DFT results

Q: What does MACE-MPA-0 (machine-learned potential) give for a sheet of SnO?
A: The mean 2D Young's modulus is 49.99 N/m.

Q: What does r2SCAN+rVV10 give for ZrHf5N6 (space group P2/m, monoclinic) (under biaxial strain of +2% in the (001) plane)?
A: The N(E) within ~0.4 eV of EF is 0.283 states/eV per atom.

Task: estimate the PBEsol result for Pb6S5Se (space group C2/m, monoclinic) (under biaxial strain of +1.5% in the (100) plane).
Answer: average volume per atom 26.6 A^3/atom

Q: What does MACE-MPA-0 (machine-learned potential) give for Pb2TiNbO6 (space group P4/mmm) (-4.5% uniaxial strain along [110], other dimensions held)?
A: The ΔE vs. the undeformed cell is 23.44 meV atom⁻¹ and the uniaxial stress σ (positive in tension) is -13.36 GPa.

Task: estimate the PBE result for beta-Si3N4 ([0001]–[11-20] shear strain: +2.25%).
Answer: mean nearest-neighbour (NN) spacing 1.744 Å, d_min(Si–first shell) 1.742 Å and longest Si–X distance (X = first-shell neighbor) 1.751 Å

Q: What does rVV10 give for SnCdIn2O4 (space group P4mm, tetragonal)?
A: The computed direct band gap is 0.339 eV.

Q: What does LDA give for hcp Rh (space group P63/mmc)?
A: The N(E) within ~0.2 eV of EF is 1.541 states/eV per atom and the average Fermi velocity is 4.304 10⁵ m/s.

Task: estimate the PBE result for tetragonal TiPbO3 (uniaxially strained by -0.75% along [110]).
Answer: average volume per atom 14.0 A^3/atom
Measurements on unstrained TiPbO3 (P4mm) find a volume of 12.68 Å³/atom (298 K, diffraction).

Task: estimate the LDA result for MoTiSr2O6 (space group I4/m, tetragonal).
Answer: average volume per atom 11.7 A^3/atom

Q: What does PBEsol give for SnZrPb2O6 (space group Pmm2, orthorhombic)?
A: The E_form is -2.03 eV per atom.

Q: What does GW (G₀W₀@PBEsol) give for ordered AlP0.75As0.25 (space group Amm2, orthorhombic)?
A: The computed direct band gap is 2.097 eV.

Task: estimate the PBEsol result for Zr5VN6 (space group C2/m).
Answer: magnetization M 0.12 Bohr magnetons per atom

Task: estimate the SCAN result for Co3PtSiGe3 (space group Pm, monoclinic).
Answer: computed bandgap energy 0.00 eV

Task: estimate the PBEsol result for ordered Ge0.2Si0.8C (space group P3m1, trigonal) (under biaxial strain of +0.5% in the (0001) plane).
Answer: lattice constant a 3.125 Å, c 12.71 Å, density 3.785 g/cc, mean nearest-neighbour (NN) spacing 1.896 Å, d_min(C–first shell) 1.885 Å and longest C–X distance (X = first-shell neighbor) 1.989 Å

Q: What does PBE give for WIn2O6 (space group P4_2/mnm, tetragonal) (under biaxial strain of -2% in the (001) plane)?
A: The strain along the (001) plane normal is 1.465 %.

Task: estimate the rev-vdW-DF2 result for Sc2Ge2Te5 (space group P-3m1, trigonal) (at 6 GPa).
Answer: lattice constant a 4.016 Å, c 16.38 Å, density 6.337 g/cc, mean nearest-neighbour (NN) spacing 2.839 Å, d_min(Sc–first shell) 2.788 Å and longest Sc–X distance (X = first-shell neighbor) 2.962 Å

Task: estimate the LDA result for Fe3SeTe2 (space group P4mm).
Answer: magnetization M 0.97 Bohr magnetons per atom

Task: estimate the PBE+U result for Fe2CsF7 (space group I4/mcm, tetragonal).
Answer: lattice constant a 5.542 Å and c 21.27 Å

Task: estimate the PBEsol result for BiGa (space group P4/nmm, tetragonal).
Answer: density 9.024 g/cc, mean nearest-neighbour (NN) spacing 2.946 Å, lattice constant a 4.670 Å, c 4.702 Å and average distance from the Ga site to its 12 nearest neighbors 3.326 Å

Task: estimate the PBEsol result for Al5GaSb6 (space group Pmm2, orthorhombic) (remark: doubtful).
Answer: static dielectric constant κ 14.3

Q: What does PET-MAD-S 1.6 (machine-learned potential) give for CuLiClBr (space group R3m, rhombohedral)?
A: The average volume per atom is 21.7 A^3/atom.

Q: What does PBE+SOC give for a sheet of GaTlSSe?
A: The computed direct band gap is 1.464 eV.

Task: estimate the r2SCAN result for Ru2ThGe2 (space group I4/mmm, tetragonal) (uniaxially strained by +1.6% along [110]).
Answer: lattice constant a 4.315 Å, c 9.867 Å, density 10.47 g/cc, mean nearest-neighbour (NN) spacing 2.617 Å, d_min(Ge–first shell) 2.451 Å and longest Ge–X distance (X = first-shell neighbor) 2.607 Å

Task: estimate the PBEsol result for Ge3Si5C4 (space group Pm) (remark: doubtful: it includes the strain energy of another functional's geometry).
Answer: E_form 0.51 eV per atom